## AlGa4PAs4 (Cm)
SevenNet-l3i5+D3(BJ) (machine-learned potential) results
remark: without LO-TO splitting
highest optical phonon frequency at Γ: 360 cm⁻¹

## NiTiSi2 (P4/mmm, No. 123)
SevenNet-l3i5 (machine-learned potential) results
remark: without LO-TO splitting
highest optical phonon frequency at Γ: 343 cm⁻¹

## trigonal elemental selenium (P3221, No. 154), -3.6% (0001) biaxial strain
r2SCAN+rVV10 results
remark: doubtful: it relaxed to a cell whose proportions differ from the given one's by over 8%; without LO-TO splitting
highest optical phonon frequency at Γ: 218 cm⁻¹
expt.: unstrained Se (trigonal, P3121): highest zone-centre phonon 237 cm⁻¹ (A1 mode, Raman scattering)

## gallium(III) antimonide-I, +2% (001) biaxial strain
PBEsol results
remark: without LO-TO splitting
highest optical phonon frequency at Γ: 217 cm⁻¹
expt.: GaSb (F-43m): highest zone-centre phonon 226 cm⁻¹ (by Raman scattering, on a bulk sample)

## SnZnPbSe4 (I-4, No. 82)
PET-MAD-S 1.6+D3(BJ) (machine-learned potential) results
remark: without LO-TO splitting
highest optical phonon frequency at Γ: 228 cm⁻¹

## La4N2Se3 (Pnnm, No. 58)
PBE results
remark: without LO-TO splitting
highest optical phonon frequency at Γ: 492 cm⁻¹

## L10 NiFe (P4/mmm), -3% biaxial strain in the (001) plane
EAM (force field) results
remark: without LO-TO splitting
highest optical phonon frequency at Γ: 490 cm⁻¹

## SiCO4 (C2, No. 5)
MACE-MPA-0+D3(BJ) (machine-learned potential) results
remark: without LO-TO splitting
highest optical phonon frequency at Γ: 1783 cm⁻¹

## PtS (P42/mmc), +5.4% shear strain between [110] and [001]
GFN1-xTB (tight binding) results
remark: doubtful: it relaxed to a cell whose proportions differ from the given one's by over 8%; without LO-TO splitting
highest optical phonon frequency at Γ: 371 cm⁻¹

## BAlAsSb (P3m1, No. 156)
PET-MAD-S 1.6 (machine-learned potential) results
remark: without LO-TO splitting
highest optical phonon frequency at Γ: 593 cm⁻¹

## Cd7Sb (P4/mmm, No. 123)
MACE-MPA-0 (machine-learned potential) results
remark: without LO-TO splitting
highest optical phonon frequency at Γ: 106 cm⁻¹

## 2H-zinc monoselenide, +3% (0001) biaxial strain, out-of-plane dimension fixed
PET-MAD-S 1.6 (machine-learned potential) results
remark: without LO-TO splitting
highest optical phonon frequency at Γ: 197 cm⁻¹
expt.: unstrained ZnSe (zinc blende, F-43m): highest zone-centre phonon 205 cm⁻¹ (powder, 300 K, Raman scattering)

## Sn2KAsBr2 (P-6m2, No. 187), under +2.4% shear between [0001] and [11-20]
PET-MAD-S 1.6 (machine-learned potential) results
remark: without LO-TO splitting
highest optical phonon frequency at Γ: 189 cm⁻¹

## AlBi2ScO6 (R3, No. 146)
SevenNet-0 (machine-learned potential) results
remark: without LO-TO splitting
highest optical phonon frequency at Γ: 670 cm⁻¹

## Cd2ZnS2Se (I-4m2)
LDA results
remark: without LO-TO splitting
highest optical phonon frequency at Γ: 310 cm⁻¹

## ZrNbO4 (P-4m2, No. 115)
PBEsol results
remark: without LO-TO splitting
highest optical phonon frequency at Γ: 642 cm⁻¹

## InGa3P4 (P-4m2)
PBEsol results
remark: without LO-TO splitting
highest optical phonon frequency at Γ: 368 cm⁻¹

## ordered Ga0.5Al0.5P (P3m1, No. 156)
PET-OMAD-S (machine-learned potential) results
remark: without LO-TO splitting
highest optical phonon frequency at Γ: 430 cm⁻¹

## CuPt-ordered In0.5Ga0.5Sb, [11-20] axis strained uniaxially by +2%
PET-OMat-S (machine-learned potential) results
remark: without LO-TO splitting
highest optical phonon frequency at Γ: 191 cm⁻¹

## ordered Ba0.5Sr0.5TeO3 (Pm, No. 6)
SevenNet-l3i5+D3(BJ) (machine-learned potential) results
remark: without LO-TO splitting
highest optical phonon frequency at Γ: 711 cm⁻¹

## Al2PAs (R3m)
LDA results
remark: without LO-TO splitting
highest optical phonon frequency at Γ: 424 cm⁻¹

## C15 Ru2Th, +2% (001) biaxial strain, out-of-plane dimension fixed
r2SCAN results
remark: without LO-TO splitting
highest optical phonon frequency at Γ: 212 cm⁻¹

## MnB2 (manganese diboride) (P6/mmm, No. 191)
vdW-DF-cx results
remark: not the ground state; without LO-TO splitting
highest optical phonon frequency at Γ: 872 cm⁻¹

## GeSc2Se4 (I-4m2)
PBE results
remark: without LO-TO splitting
highest optical phonon frequency at Γ: 247 cm⁻¹